[r2SCAN+rVV10] ZnSc2Te4 spinel: volume = 29.6 Å³/atom
[r²SCAN] LuNi3Si2 (P6/mmm): volume = 13.3 Å³/atom
[r²SCAN] GdIrGe2 (Immm): volume = 19.2 Å³/atom
[GGA-PBE] Nb6SnSb (Pm-3): volume = 18.7 Å³/atom
[r2SCAN+rVV10] La8Mg3NiMn4O24 (R-3): volume = 11.5 Å³/atom
[r²SCAN] PrN (P6_3mc): volume = 20.7 Å³/atom; vs experiment: PrN (Fm-3m): volume 16.73 Å³/atom (diffraction)
[r²SCAN] Zr3Ir (I-42m): volume = 20.8 Å³/atom; vs experiment: volume 20.59 Å³/atom (diffraction)
[HSE] K2TeO3 (P31m): volume = 19.7 Å³/atom; vs experiment: K2TeO3 (P-3): volume 20.11 Å³/atom (diffraction)